Calculated properties

crystal	space group	case	functional	mean atomic volume [Å3/atom]	measured
rock-salt SrS	Fm3̄m, cubic	+3.6% biaxial strain in the (110) plane	PET-MAD-S 1.6 (machine-learned potential)	29.0	unstrained SrS (Fm-3m): volume = 27.26 Å³/atom (diffraction)
ordered Cs₀.₂₅K₀.₇₅Cl	Pm3̄m, cubic	-1.6% biaxial strain in the (001) plane	CHGNet 0.3.0 (machine-learned potential)	34.6	-